First-principles data

At the DFT (PBEsol) level, SiGe9 (Imm2) shows a volume per atom of 22.7 Å^3/atom.
At the PBE+D3(BJ) level, GeS2 (Pa-3) shows a volume per atom of 17.7 Å^3/atom. As measured, GeS2 (I-42d) has a volume of 22.88 Å³/atom (diffraction).
According to DFT (PBEsol), Cr2VAs2I2 (C2/m) has a volume per atom of 22.4 Å^3/atom.
According to DFT (PBEsol), CoAl5 intermetallic (R-3c) has a volume per atom of 14.4 Å^3/atom.